Experiment gives KMgF3 (Pm-3m) a highest zone-centre phonon of 456.7 cm⁻¹ (single crystal, infrared reflectivity at room temperature).
Q: What does HSE06+D3 give for perovskite KMgF3 (space group Pm-3m) (remark: without LO-TO splitting)?
A: The highest optical phonon frequency at Γ is 483 cm-1.

Experiment gives Ba4Cu3Ge20 (Pm-3n) a = 10.676 Å (diffraction).
Q: What does MS2 give for type-I clathrate Ba4Cu3Ge20?
A: The lattice parameter along the a axis is 10.596 Å.

Measurements on YbIn3 (Pm-3m) find a = 4.611 Å (diffraction).
Q: What does optB86b-vdW give for L12 YbIn3?
A: The lattice parameter along the a axis is 4.601 Å.

As measured, MgS (Fm-3m) has a zone-centre LO phonon of 430 cm⁻¹ (NaCl type).
Q: What does DFT-PBE give for rock-salt MgS?
A: The ω_max(Γ) with LO-TO splitting is 389 cm-1 and the LO phonon frequency at Γ is 389 cm-1.

Task: estimate the hybrid DFT (HSE06) result for Heusler Ru2HfSn (space group Fm-3m).
Answer: formation energy per atom -0.88 eV atom⁻¹

Experimentally, ErPdBi (F-43m) has a Young's modulus of 110 GPa (half-Heusler, polycrystal, PEM).
Q: What does AM05 give for half-Heusler ErPdBi?
A: The isotropic modulus of rigidity is 43.4 GPa, the tensile modulus (isotropic) is 112 GPa, the Poisson's ratio of a randomly oriented polycrystal is 0.294, the C11 is 145 GPa, the C12 is 64.0 GPa and the C13 is 64.0 GPa.

Experiment gives BaCuSeF (P4/nmm) a band gap of 3.0 eV (298 K, bulk sample, undoped).
Task: estimate the CAM-B3LYP result for BaCuSeF (space group P4/nmm) (on the r2SCAN structure).
Answer: theoretical smallest direct gap 5.33 eV

Experiment gives SrGeO3 (C2/c) a volume of 15.91 Å³/atom (293 K, diffraction).
Task: estimate the BEEF-vdW result for cubic SrGeO3.
Answer: mean atomic volume 11.5 Å3/atom

In the lab, KZnF3 (Pm-3m) shows a refractive index of 1.53 (at 589 nm).
Task: estimate the B3LYP result for perovskite KZnF3 (space group Pm-3m) (remark: of the electrons alone, at long wavelengths).
Answer: refractive index n 1.48 and refractive index anisotropy (Δn) 0.000

Q: What does PET-OMATPES (a learned potential that was trained on r²SCAN), at its own relaxed structure and not DFT's give for HfAg (space group P4/nmm)?
A: The mean atomic volume is 19.3 Å3/atom.

Experiment gives NdPO4 (P21/c) a bulk modulus of 127 GPa (polycrystal).
Task: estimate the MS2 result for monazite NdPO4.
Answer: bulk modulus B_0 124 GPa

As measured, TlHgCl3 (Pnma) has a = 9.16, b = 4.355, c = 14.04 Å (powder X-ray diffraction, on the paper's own axes).
Q: What does HSEsol give for TlHgCl3 (space group Pnma)?
A: The lattice parameter along the a axis is 9.194 Å, the lattice constant b is 4.317 Å and the unit cell dimension c is 13.924 Å.

Experiment gives P4O10 (R3c) a volume of 14.59 Å³/atom (diffraction).
Task: estimate the r²SCAN0 result for H-form P4O10.
Answer: mean atomic volume 17.0 Å3/atom

Task: estimate the HSE06+D3 result for KH3Se2O6 (space group Pbcn).
Answer: mean atomic volume 12.9 Å3/atom

Q: What does r²SCANh give for hexagonal MnPtGa?
A: The spin moment per Mn atom is 4.23 μ_B.

Task: estimate the r²SCAN+rVV10 result for monoclinic Li2ZrO3 (space group C2/c).
Answer: mean atomic volume 10.0 Å3/atom